HSE06+D3(BJ) gives TiPt2Se6 in No. 164 (at 6 GPa) a volume of 18.4 Å³ per atom.
DFT-PBEsol gives VAu3Cu2 in No. 123 (remark: not the ground state; doubtful) a volume of 14.4 Å³ per atom.
PET-MAD-S 1.6 (machine-learned potential) gives AlInGa2As3Sb in No. 38 (+4.5% biaxial strain in the (001) plane) a volume of 26.8 Å³ per atom.
DFT-PBEsol gives CdNi2Ga in No. 123 a volume of 13.1 Å³ per atom.
DFT (LDA) gives 4H-SiC a volume of 10.1 Å³ per atom. Experimentally, SiC (R3m) has a volume of 10.35 Å³/atom (diffraction).
MS-B86bl predicts that L10 VRh has a volume of 13.4 Å³ per atom. Measurements on VRh (P4/mmm) find a volume of 13.58 Å³/atom (diffraction).
PET-OMAD-S (machine-learned potential) gives Al3PSb2 in P3m1 (at 4.5 GPa) a volume of 24.3 Å³ per atom.
DFT-r2SCAN gives TiAg3Se4 in No. 215 a volume of 29.9 Å³ per atom.
MACE-MPA-0 (machine-learned potential) predicts that Na2LaO6I in No. 148 (+1% biaxial strain in the (11-20) plane) has a volume of 14.4 Å³ per atom.
r2SCAN+SOC gives stannite Cu2HgSnTe4 a volume of 30.2 Å³ per atom.
r2SCAN+D3(BJ) predicts that AlTe in No. 160 has a volume of 31.2 Å³ per atom.
HSE12 predicts that V4GaGeC2 in No. 187 has a volume of 11.4 Å³ per atom.
rVV10 predicts that Ga5Al3TeSe7 in P3m1 (-2.25% biaxial strain in the (0001) plane) has a volume of 25.6 Å³ per atom.
DFT-r2SCAN predicts that bct Si in No. 139 has a volume of 21.2 Å³ per atom. Experiment gives Si (Fd-3m) a volume of 20.02 Å³/atom (diffraction).
DFT-r2SCAN predicts that Y3LuZr2P6 in No. 38 has a volume of 20.9 Å³ per atom.
HISS gives Ti2Co3NiAl6 in No. 107 (at 1.5 GPa) a volume of 12.5 Å³ per atom.
PBEsol+D3(BJ)-ATM gives Cs2SnCl4IBr in I4mm a volume of 31.4 Å³ per atom.
DFT (LDA) predicts that Ta4AlC2As in P-6m2 has a volume of 13.9 Å³ per atom.
DFT-PBEsol gives B2PAs in No. 26 (-1.2% biaxial strain in the (001) plane) a volume of 12.2 Å³ per atom.
r2SCAN+SOC gives Nb4C2PS in No. 187 a volume of 13.7 Å³ per atom.
MACE-MPA-0 (machine-learned potential) gives TaNb3Mo3Pt in No. 47 a volume of 16.9 Å³ per atom.
AM05 gives CsLi2F3 in No. 139 a volume of 13.8 Å³ per atom.
DFT (LDA) gives InGaAl2As2Sb2 in No. 3 a volume of 26.4 Å³ per atom.
DFT-HSE06 predicts that VW2S4 in C2/m has a volume of 16.6 Å³ per atom.
MACE-MPA-0 (machine-learned potential) gives Co2Pt8ZnCd in No. 139 (at 15 GPa) a volume of 14.2 Å³ per atom.
DFT-r2SCAN predicts that HfTiSn2C4 in No. 156 (-3% biaxial strain in the (11-20) plane) has a volume of 14.8 Å³ per atom.
DFT-HSE06 gives ordered Mg0.25Cd0.75Te in No. 121 a volume of 34.9 Å³ per atom.
MS-B86bl gives V3W in No. 63 a volume of 13.9 Å³ per atom.
PET-OMat-S (machine-learned potential) predicts that MgZnSSe in P-4m2 has a volume of 23.4 Å³ per atom.
vdW-DF2 gives Sn2Ge4SiC in No. 42 (+2.4% uniaxial strain along [001]) a volume of 25.2 Å³ per atom.
DFT-HSE06 predicts that Ti6MoAlC4 in No. 187 has a volume of 12.4 Å³ per atom.
DFT-HSE06 gives Ag2MgGeTe4 in I-4 a volume of 32.1 Å³ per atom.